First-principles data

Formula; Space group; System; experimental value; Theory; Remark; Volume [Å³ per atom]
TeSe; #74; -; -; PET-MAD-S 1.6 (machine-learned potential); -; 27.6
ZrTi3O8; P2; at 10 GPa; -; GFN1-xTB (tight binding); doubtful: it relaxed to a cell whose proportions differ from the given one's by over 8%; 9.1
gold (Au); -; -; volume 16.96 Å³/atom (diffraction); LDA; -; 16.8
Sc2BiO4I; P4/mmm; -; -; PBEsol; -; 18.9
MoSeTe; #164; -; -; PBE+D3(BJ); -; 21.9
double perovskite Ba2NiMoO6; Fm-3m; -; volume 13.03 Å³/atom (diffraction); LAK; -; 13.5
ordered SnS0.4Se0.2Te0.4; #107; under 4.5 GPa pressure; -; PET-OMat-S (machine-learned potential); -; 26.7
Sc2LaAlO6; R3; -; -; SevenNet-0 (machine-learned potential); -; 11.8
Ba2NI; #166; -; -; PBEsol; -; 31.1
Hg2OI; #15; -; volume 25.21 Å³/atom (diffraction); LDA; -; 24.2
In7P5As2; #44; 29% unlike-species pairs, Imm2 ordering; -; GFN1-xTB (tight binding); -; 27.0
Zr4HfO10; Immm; at 6 GPa; -; PET-OMAD-S (machine-learned potential); -; 10.5
Sc2AlGaO6; Cm; -1.2% biaxial strain in the (010) plane; -; PET-OMat-S (machine-learned potential); -; 11.1
ordered Ta0.5Nb0.5O2; #47; under 6 GPa pressure; -; PBEsol; -; 11.4
Si4Ge3C; Pm; -; -; PBE; -; 18.9
InBP2; P-4m2; +4.5% biaxial strain in the (001) plane; -; PBEsol; -; 18.5
tungsten trisulphide (WS3); #191; -; -; PBE; -; 28.0
Pt3PdGe2Si2; Pm; -; -; r²SCAN; -; 15.7
rhombohedral germanium monotelluride; -; -; GeTe (Fm-3m): volume 27.27 Å³/atom (diffraction); PBEsol; -; 26.0
nickel beryllide (NiBe); #221; -; -; PBE; -; 8.9
TaSiC2; #186; under 12 GPa pressure; -; PET-OMat-S (machine-learned potential); -; 11.7
Ba3SnTi2O9; #65; -; -; PBEsol; -; 13.0
NaLi2F3; #139; -; -; SevenNet-l3i5 (machine-learned potential); -; 10.3
ordered NbW0.5Mo0.5Se4; #25; -0.75% uniaxial strain parallel to [001]; -; GFN1-xTB (tight binding); -; 18.3
CoGa3; P42/mnm; -; volume 15.60 Å³/atom (diffraction); PET-OMat-S (machine-learned potential); -; 16.0
SnSi3C2Ge2; P3m1; -1% biaxial strain in the (0001) plane; -; LDA; -; 16.2
Mo2F5; #15; -; -; LDA; -; 11.7
GaBAs2; #187; -; -; LDA; -; 22.2
SbBP2; #156; under 3 GPa pressure; -; rev-vdW-DF2; -; 18.3
HfTaMoSi6; #3; (100) biaxial strain, ε = +3.6%; -; SevenNet-0 (machine-learned potential); -; 15.2
cubic LaFeO3; Pm-3m; at 6 GPa; LaFeO3 (Pnma) at ambient pressure: volume 12.10 Å³/atom (50 K, diffraction); PBE; -; 11.1
W3TaS4Se4; #156; -; -; PBE+D3(BJ); -; 18.9